Calculated properties

Calculations on Hf3Ba4O10 (I4/mmm) (at 4 GPa) with OFR2 yield a calculated band gap of 3.75 eV.
With r²SCAN, we obtain for MoIrRuNb (Pmmm) a density of 13.16 g/cm³, a mean distance to the nearest neighbour of 2.756 Å, a lattice constant a of 3.819 Å, a lattice constant b of 3.975 Å, a lattice constant c of 4.006 Å and a mean distance from the Mo site to its 12 nearest neighbours of 2.782 Å.
With DD-PBE0, we obtain for BiTlAg2Cl6 (R3) (+2% biaxial strain in the (0001) plane) a calculated smallest direct gap of 4.861 eV.
Experimentally, unstrained AlCu2Ti (Fm-3m) has a volume of 13.66 Å³/atom (diffraction). With EAM (force field), we obtain for AlCu2Ti (Fm-3m) (+2% biaxial strain in the (110) plane) a volume of 14.9 Å³ per atom.
Calculations on HfVSe4 (P2/m) with vdW-DF2 yield a volume of 25.7 Å³ per atom.
With r²SCAN+rVV10, we obtain for Ga3Cd2LiSc6 (Immm) (remark: doubtful: it includes the strain energy of another functional's geometry) a formation energy of -0.48 eV per atom.
Experimentally, V2O5 (Pmmn) has a band gap of 2.34 eV. With LDA, we obtain for vanadium pentoxide (Cc) a calculated band gap of 1.37 eV.
With PET-OMat-S (machine-learned potential), we obtain for Cu2IrMg (P4/mmm) an elastic constant C44 of 101.6 GPa, a Poisson's ratio (Hill average) of 0.317, a longitudinal speed of sound in a polycrystal of 4.568 km/s, a transverse speed of sound in a polycrystal of 2.364 km/s and an elastic Debye temperature of 329.9 K.
With r²SCAN, we obtain for Ni4ZrHf (F-43m) a formation energy of -0.42 eV per atom.
With r²SCAN, we obtain for AlCoLa (C2/m) a density of 6.172 g/cm³, a mean distance to the nearest neighbour of 2.483 Å, a lattice constant a of 11.43 Å, a lattice constant b of 4.490 Å, a lattice constant c of 4.923 Å and a β of the conventional cell of 106.7 °.
In experiments on unstrained Ti2N (P42/mnm), the volume is 12.37 Å³/atom (diffraction). With r²SCAN, we obtain for epsilon-Ti2N (P42/mnm) (-1.5% uniaxial strain along [110]) a volume of 12.2 Å³ per atom.
Calculations on Al2Ir3Zr2 (R-3m) with vdW-DF-C09 yield a density of states within about 0.2 eV of the Fermi level of 0.267 states/eV per atom.